Simulation summary

| Formula | Space group | Case | observed | Method | Remark | Result |
|---|---|---|---|---|---|---|
| RhIr2Al3 | P4/mmm | - | - | HSE | - | calculated bandgap 0.00 eV |
| CrRh2Sn | I4/mmm | - | - | TM | - | D(E) averaged from about 0.4 eV below to about 0.4 eV above E_F 0.520 states/eV per atom; highest spin magnetic moment among all atomic sites 2.846 μ_B |
| Sn2SSeTe2 | R3m | - | - | r²SCAN+rVV10 | - | calculated bandgap 0.00 eV |
| Ga4AlP2N2Sb | Imm2 | - | - | WC | doubtful: it includes the strain energy of another functional's geometry | ΔE_f -0.25 eV per atom |
| GaAt3 | C2/m | - | - | HSE06+D3(BJ) | - | Hill-averaged shear modulus G_H 9.75 GPa; Young's modulus E in the Hill approximation 24.97 GPa; maximum zone-centre phonon frequency ω_max of the modelled cell 181.1 cm⁻¹; Poisson's ratio (Hill) 0.281 |
| WPd3 | I4/mmm | external pressure of 5 GPa | - | r²SCAN | - | lowest ω_opt(Γ) (< 0 if imaginary) 126.7 cm⁻¹ |
| Hg2Mg2Se3Te | P-4m2 | - | - | TASK | - | effective mass of electrons 0.16 mₑ |
| In5As4Sb | I-4m2 | uniaxial ε_[001] = +2.4%, ε_⊥ = 0 | - | r²SCAN | - | lowest ω_opt(Γ) (< 0 if imaginary) 38.60 cm⁻¹ |
| FeI4 | Cmmm | - | - | DFT-LDA | - | volume 28.6 Å^3/atom |
| InAl2P3 | Pmn2_1 | - | - | r²SCAN | - | D_calc 3.281 g/cc; ⟨d_NN⟩ 2.390 angstrom; length of lattice vector a 3.963 angstrom; lattice constant b 11.94 angstrom; c lattice constant 5.598 angstrom; average nearest-neighbor distance at the 4-coordinate P site 2.432 angstrom |
| MnSnS4 | P2/m | sheared by +1.5% between the [010] and [001] axes | - | vdW-DF-C09 | - | D(E) averaged from about 0.2 eV below to about 0.2 eV above E_F 0.150 states/eV per atom; DOS spin polarization near E_F -8.92 %; highest spin magnetic moment among all atomic sites 2.864 μ_B |
| RuNiCu | P4mm | with the lattice vectors of CoNiCu | - | GGA-PBEsol | - | D(E) averaged from about 0.2 eV below to about 0.2 eV above E_F 1.063 states/eV per atom |
| tetragonal perovskite SnTiO3 | P4mm | - | SnTiO3 (R-3): band gap = 1.82 eV (powder, diffuse reflectance) | HSE | - | calculated bandgap 2.13 eV |
| Cd2Zn2TeS3 | Cm | - | - | SevenNet-0 (machine-learned potential) | - | lowest ω_opt(Γ) (< 0 if imaginary) 38.89 cm⁻¹ |
| InAl3Bi4 | P3m1 | with the lattice vectors of InAl3Sb4 | - | HISS | - | calculated bandgap 0.63 eV |
| K5H4I | Immm | - | - | r²SCAN | - | D_calc 1.892 g/cc; ⟨d_NN⟩ 2.856 angstrom; length of lattice vector a 4.191 angstrom; lattice constant b 6.436 angstrom; c lattice constant 21.24 angstrom; average nearest-neighbor distance at the 6-coordinate I site 3.336 angstrom |
| Ga2Si2S3O3 | P1 | - | - | GGA-PBEsol | - | lowest ω_opt(Γ) (< 0 if imaginary) 87.10 cm⁻¹; direction-averaged optical dielectric constant 5.917; n_∞ (orientational average) 2.432 |
| Cu2GaBTe2Se2 | C2 | - | - | TASK | - | calculated bandgap 1.32 eV |
| SrAuIn2Ge | I4mm | - | - | rev-vdW-DF2 | - | volume 24.9 Å^3/atom |
| Mo3S5Se | Cm | - | - | r²SCAN+rVV10 | without LO-TO splitting | highest Γ-point phonon frequency 455 cm⁻¹ |
| Ba3SiS5 | I4/mcm | - | - | mBEEF | - | directional harmonic mean hole mass ⟨1/m_h*⟩⁻¹ 0.763 mₑ |
| WRuAl2 | P4/mmm | - | - | GGA-PBEsol | - | lowest ω_opt(Γ) (< 0 if imaginary) -74.37 cm⁻¹ |
| ScInZr2O4 | Cmmm | - | - | HSE | - | ΔE_f -2.25 eV per atom |
| Ti3Ni2Ga | P4/mmm | - | - | HSE | - | second-order elastic constant C33 229.8 GPa; second-order elastic constant C44 44.02 GPa; Poisson's ratio (Hill) 0.359; polycrystalline longitudinal sound velocity 5.667 km/s; polycrystalline shear wave velocity 2.656 km/s; Debye characteristic temperature from elastic data 367.9 K |